Pd5InAs (space group P4/mmm); r²SCAN; computed band gap 0.00 eV
Tl3PaF8 (space group Pm-3m); r²SCAN; formation energy -3.05 eV/atom
KCuTe (space group P63/mmc); r²SCAN; volume 28.6 Å³/atom [experiment: volume 28.57 Å³/atom (diffraction)]
half-Heusler ZrCoSb, (210) slab, no spin; r²SCAN; surface energy 2.03 J/m2
CrOs3 (space group Pm-3m); r²SCAN; largest atomic moment 1.95 μB; magnetisation 0.00 T; size of the spin polarisation at Fermi level 0.00 %; lead of parallel spins over the best other order -34.9 meV per magnetic atom
BaPd5Si2 (space group Immm); r²SCAN; computed band gap 0.00 eV
PtSe (space group R-3m); rev-vdW-DF2; magnetic moment 0.00 μB/atom
Na2BaMg(PO4)2 (space group P-3); r²SCAN; density 3.90 g/cm³; energy above competing phases -28 meV/atom; cohesive energy 5.34 eV/atom